Calculated properties

AK13 predicts that Lu2YBiO6 in R3, #146 (on the lattice of Lu2BiSbO6) has an orientationally averaged electronic relative permittivity ε_r,∞ of 3.981, a n_∞ (orientational average) of 1.995 and a birefringence Δn (n_e − n_o) of -0.046.
r²SCAN+rVV10 gives Cu2NiAl3 in P4/mmm, #123 an enthalpy of formation of -0.37 eV per atom.
PBEsol gives Cs2AgRhCl6 in P-3m1, #164 (+2% biaxial strain in the (10-10) plane) a calculated direct band gap of 1.482 eV.
HSE06 gives Pb2MgSSe2 in Imm2 (+0.75% uniaxial strain along [100]) a calculated direct band gap of 1.709 eV.
HISS predicts that Ag3NbS2TeSe in Cm, #8 (+1% biaxial strain in the (001) plane) has a calculated direct band gap of 2.769 eV.
LDA+U predicts that SrScAu2Ga2 in P-3m1, #164 has a density of states within about 0.2 eV of the Fermi energy of 0.476 states/eV per atom.
PBEsol predicts that K6O2S in P-31m, #162 has an electron effective mass m* of 0.38 m0.
LDA predicts that VPd in P4/nmm, #129 has an enthalpy of formation of -0.19 eV per atom.
PBEsol+SOC predicts that HfRuCoSi in F-43m, #216 has a calculated energy band gap of 0.00 eV.
BLYP predicts that LaCuAlSi2 in I4mm, #107 has a density of states within about 0.2 eV of the Fermi energy of 0.295 states/eV per atom.
PBEsol predicts that SrMnRhP2 in I-4m2, #119 has a lowest Γ-point phonon frequency excluding acoustic modes (imaginary reported as negative) of 110.2 cm-1.
HSEsol gives Ti3Ir in Immm, #71 a volume per atom of 15.1 Å^3/atom. Experiment gives Ti3Ir (Pm-3n) a volume of 15.71 Å³/atom (diffraction).
PBEsol predicts that ordered Ga0.5In0.5SbTe3 in Imm2, #44 (remark: without LO-TO splitting) has a top zone-centre optical mode of 137 cm-1.
PBEsol predicts that SrPt4O8 in R-3m, #166 has a volume per atom of 15.3 Å^3/atom.
GW (G0W0 from r²SCAN) predicts that Rb4H3Cl in Pm-3m has a calculated energy band gap of 5.44 eV.
HSE06 gives anti-CdI2-type dititanium oxide an enthalpy of formation of -1.90 eV per atom.
r2SCAN gives HfRhCuSi2 in I-4m2, #119 a c-axis resistivity–mean free path product of 14.20 10⁻¹⁶ Ω m².
r²SCAN+D3(BJ)-ATM gives Rb2CdF4 in I4/mmm, #139 (+1.6% biaxial strain in the (001) plane, other dimensions held) a lowest Γ-point phonon frequency excluding acoustic modes (imaginary reported as negative) of 52.11 cm-1, an orientationally averaged electronic relative permittivity ε_r,∞ of 2.139, a n_∞ (orientational average) of 1.463 and a birefringence Δn (n_e − n_o) of -0.002.
PBEsol gives CuGa2AsS2 in I-4m2, #119 (-2% uniaxial strain along [100]) (remark: without LO-TO splitting) a top zone-centre optical mode of 350 cm-1.
MACE-MPA-0 (machine-learned potential) gives Sb3O4Br in P4/mmm a volume per atom of 17.0 Å^3/atom.
PBEsol gives W2MoSi in P4_2/mmc, #131 a bulk modulus B of 287 GPa.
PBEsol gives ordered Ag2TiSTe1.5Se0.5 in P1, #1 a calculated energy band gap of 0.00 eV.
PBEsol predicts that M'-gadolinium tantalate has a d_min(Gd–first shell) of 2.307 angstrom and a d_max from Gd to its first coordination shell of 2.521 angstrom.
rev-vdW-DF2 gives Rb2K2AuICl2 in P2/m, #10 (remark: doubtful) an electron effective mass m* of 0.60 m0.